Calculated properties

orthorhombic Cs2 Cu1 Nb1 Se4 (Fddd) was studied in r²SCAN+D3, where its theoretical Eg (direct) equals 2.25 eV.

rock-salt ScN (Fm-3m) was studied in HSE06+D3, where its theoretical Eg (direct) equals 1.92 eV. Measurements on ScN (Fm-3m) find a smallest direct gap of 2.1 eV (rock-salt).

Within r²SCAN+rVV10, α-MoO3 (Pnma) is found to have a theoretical Eg (direct) of 3.19 eV. Experiment gives MoO3 (orthorhombic alpha-MoO3, Pnma) a smallest direct gap of 3.2 eV (nanostructure, diffuse reflectance spectroscopy).

Within DD-r²SCANH with spin-orbit coupling, stannite Cu2ZnGeSe4 (I-42m) (on the HSE06 structure) is found to have a theoretical Eg (direct) of 0.57 eV. Experiment gives Cu2ZnGeSe4 (I-4) a band gap of 1.38 eV (powder, diffuse reflectance).